Simulation summary

## reidite (zirconium silicate) (I41/a, tetragonal)
PET-OMat-S (machine-learned potential) results
average volume per atom: 10.1 A^3/atom
expt.: volume 9.81 Å³/atom (diffraction)

## Pd3AgAuIn (P3m1)
MACE-MPA-0 (machine-learned potential) results
average volume per atom: 17.1 A^3/atom